The (11-20) surface of LiGaAsI (#160) (t_film = 12.4 Å) was studied in PBE, where its electron affinity χ equals 3.9 eV. Neutral Al on the As site (AlAs) (next to 2 Al and 2 In) in InAl2As2Sb (#44) (supercell of 30 atoms) was studied in r2SCAN, where its mean radial displacement of the defect's first coordination shell (positive outward) equals 0.034 Å and its maximum host-atom displacement equals 0.144 Å. Within PBE, the (100) surface of InGaAsSb (#25) (t_film = 10.9 Å) is found to have a theoretical band gap Eg of 0.4 eV. The (100) surface of monoclinic AlGaO3 (t_film = 11.8 Å) was studied in HSE06@PBE, where its theoretical lowest direct bandgap equals 4.739 eV. Experimentally, AlGaO3 (alloy, R-3c) has a band gap of 6.45 eV (film, XPS energy-loss onset). The (010) surface of orthorhombic NiGe (#62) (t_film = 6.9 Å) was studied in LDA, where its WF equals 4.9 eV. Within PET-OMAD-S+D3(BJ) (machine-learned potential), the (100) surface of InGa2N3 (Cmc21) (5.0 Å film) is found to have a surface energy per unit area of 2.2 J m-2. The (10-10) surface of Al5GaAs6 (P31m) (6.1 Å film) was studied in HSE06@PBE, where its theoretical lowest direct bandgap equals 1.992 eV. Within PBEsol, In4AlAs2P2Sb (#5) is found to have a formation energy from the elements of -0.2 eV/atom. Within SevenNet-l3i5 (machine-learned potential), neutral interstitial O (O_i) in ordered AlP0.75As0.25 (#121) (-0.5% biaxial (001) strain, 40-atom supercell, elemental reference states) is found to have a ΔEf of -1.7 eV. Within SCAN, Te replacing Se (TeSe) (next to 3 Mo) in TaMoS2Se2 (#156) (1 of 8 replaced) (remark: doubtful) is found to have a D(E) averaged from about 0.4 eV below to about 0.4 eV above EF of 0.349 states/eV per atom. Neutral interstitial Cu (Cu_i) in PbSi3C4 (#25) (vs. pure elements, 32 atoms/cell) was studied in PET-OMat-S+D3(BJ) (machine-learned potential), where its ΔEf equals 3.9 eV. Bi2Sb2S3Te2Se (Cm) was studied in HSE06@PBE, where its theoretical band gap Eg equals 0.7 eV.